Q: What does DFT-PBEsol give for InGa$_{4}$P$_{2}$Sb$_{3}$ in #160 (biaxially strained by +1.5% in the (0001) plane)?
A: The ε$_{zz}$ (z normal to the (0001) plane) is -0.720 %.

Task: estimate the DFT-PBEsol result for MgNiCr4O8 in F-43m (+2.4% biaxial strain in the (111) plane) (remark: doubtful: a reported test of magnetic order or of stability may not show what is said of it).
Answer: highest spin moment of any atom 2.345 μ_B

Task: estimate the revPBE result for Al$_{3}$PAsSb in #44.
Answer: cell volume per atom 25.0 Å^3/atom

Task: estimate the DFT-PBEsol result for europium dihydride in #62 (biaxially strained by +1.5% in the (001) plane).
Answer: highest spin moment of any atom 6.581 μ_B, strain energy per atom 1.399 meV/atom and average in-plane stress (tensile positive) 1.387 GPa

Task: estimate the DFT-PBE result for V$_{4}$NiAs in #124.
Answer: highest spin moment of any atom 0.000 μ_B

Q: What does DFT-PBEsol give for Pb$_{2}$ZrSnO$_{6}$ in #99?
A: The cell volume per atom is 14.1 Å^3/atom.

Task: estimate the HSE06@PBE result for PbGe$_{2}$SiO$_{8}$ in #65.
Answer: calculated energy gap 2.50 eV

Q: What does DFT-PBE give for TaNb$_{2}$C$_{3}$ in #155 (-1.5% [0001] uniaxial strain)?
A: The mean density of states in a window of roughly ±0.2 eV centred on E$_{F}$ is 0.802 states/eV per atom.

Task: estimate the DFT-PBEsol result for BaB$_{2}$ZrO$_{6}$ in #148 (biaxially strained by +2% in the (0001) plane) (remark: doubtful).
Answer: hole effective mass (harmonic mean over directions) 2.248 m0

Q: What does DFT-PBEsol give for K2TlInO2Se2 in Pmm2 (+1.2% shear strain between [100] and [001])?
A: The mean density of states in a window of roughly ±0.4 eV centred on E$_{F}$ is 0.204 states/eV per atom, the strain energy per atom is 0.003 meV/atom and the shear stress component is -0.005 GPa.

Task: estimate the DFT-r2SCAN result for BiOBr in Pnma.
Answer: lowest zone-centre optic mode frequency (negative when imaginary) 32.44 cm-1, relative permittivity ε$_{r}$ (electronic contribution, averaged over directions) 5.745 and zero-frequency electronic refractive index (directional average) 2.397
In the lab, BiOBr (layered BiOBr, P4/nmm) shows a refractive index of 2.2 (nanostructure, at 1550 nm, in the basal plane, spectral ellipsometry).

Q: What does HSE06@PBE give for LiAgP$_{2}$S$_{6}$ in #5 (-1.5% biaxial (010) strain at constant perpendicular cell length)?
A: The calculated E$_{g}$ (direct) is 2.696 eV.

Task: estimate the DFT (LDA) result for 3R-molybdenum(IV) selenide (biaxially strained by -0.75% in the (0001) plane).
Answer: CBM effective mass 0.50 m0
As measured, MoSe2 (1H monolayer, P63/mmc) has an electron mass of 0.8 m_e (monolayer, temperature dependence of Shubnikov-de Haas oscillation amplitude).

Task: estimate the DFT-PBEsol result for RuCo$_{2}$Ni$_{2}$Si$_{10}$ in #107 (at 12 gigapascals).
Answer: cell volume per atom 12.4 Å^3/atom

Q: What does PBE+D3(BJ) give for Ge$_{2}$CO$_{2}$ in #119 (biaxially strained by -1% in the (001) plane)?
A: The ε$_{zz}$ (z normal to the (001) plane) is 1.479 %.

Q: What does WC give for hexagonal close-packed nickel?
A: The lowest zone-centre optic mode frequency (negative when imaginary) is 165.4 cm-1.

Q: What does DFT (LDA) give for CuGaO2 in R3m (+1.2% biaxial strain in the (10-10) plane)?
A: The mean density of states in a window of roughly ±0.2 eV centred on E$_{F}$ is 0.340 states/eV per atom, the average band velocity magnitude at E$_{F}$ is 1.756 10⁵ m/s, the strain energy per atom is 1.104 meV/atom and the average in-plane stress (tensile positive) is 1.537 GPa.

Task: estimate the DFT-PBEsol result for Na$_{2}$NiCl$_{4}$ in #141.
Answer: cell volume per atom 22.6 Å^3/atom

Task: estimate the DFT-PBE result for BiAlO$_{3}$ in #167.
Answer: hole effective mass (harmonic mean over directions) 1.041 m0

Task: estimate the DFT-PBEsol result for ZrNbTi$_{2}$Si$_{4}$ in #25 (at 2.5 gigapascals).
Answer: mean density of states in a window of roughly ±0.2 eV centred on E$_{F}$ 0.539 states/eV per atom

Task: estimate the DFT-PBE result for Ge2SSe in R-3m.
Answer: cell volume per atom 21.2 Å^3/atom

Task: estimate the DFT-PBE result for Pb$_{2}$SnHfO$_{6}$ in #160 (-4.5% strain along the [11$\bar{2}$0] axis, no transverse cell relaxation).
Answer: calculated energy gap 2.91 eV

Task: estimate the DFT-PBEsol result for TiWO5 in Pm (-1% biaxial strain in the (001) plane).
Answer: CBM effective mass 0.68 m0

Task: estimate the DFT-PBE result for scandium orthoaluminate in #161.
Answer: cell volume per atom 10.0 Å^3/atom
In experiments on ScAlO3 (Pnma), the volume is 9.30 Å³/atom (diffraction).

Task: estimate the RPBE result for zirconium disulphide in #29 (+1.5% [100] uniaxial strain).
Answer: calculated energy gap 0.87 eV
As measured, unstrained ZrS2 (P-3m1) has a band gap of 1.82 eV.

Q: What does DFT-r2SCAN give for GaSbPAs in #160?
A: The cell volume per atom is 28.7 Å^3/atom.

Task: estimate the GFN1-xTB (tight binding) result for Ge$_{7}$Sn in #31.
Answer: Debye temperature from elastic wave velocities 265.8 K

Q: What does DFT-HSE06 give for hexagonal chromium disilicide?
A: The calculated energy gap is 1.40 eV.
As measured, it has a band gap of 0.34 eV (300 K, bulk sample).

Task: estimate the DFT-PBE result for FePtPdNi in #47 (+2% [001] uniaxial strain).
Answer: maximum distance from Pd to its first-shell neighbors 2.747 angstrom and mean transverse strain ε$_{trans}$ -0.679 %

Q: What does DFT-PBE give for BaFe2HfO6 in R3 (-2% biaxial strain in the (10-10) plane)?
A: The net magnetic moment μ is 0.00 Bohr magnetons per atom.

Task: estimate the DFT-r2SCAN result for Bi$_{2}$InGaO$_{6}$ in #187 (cell parameters taken from Y$_{2}$InGaO$_{6}$).
Answer: calculated E$_{g}$ (direct) 2.480 eV

Task: estimate the PBE+D3(BJ) result for HfO2 in P-3m1 (+5.4% shear strain between [11-20] and [0001]).
Answer: strain energy per atom 0.417 meV/atom and shear stress component 0.155 GPa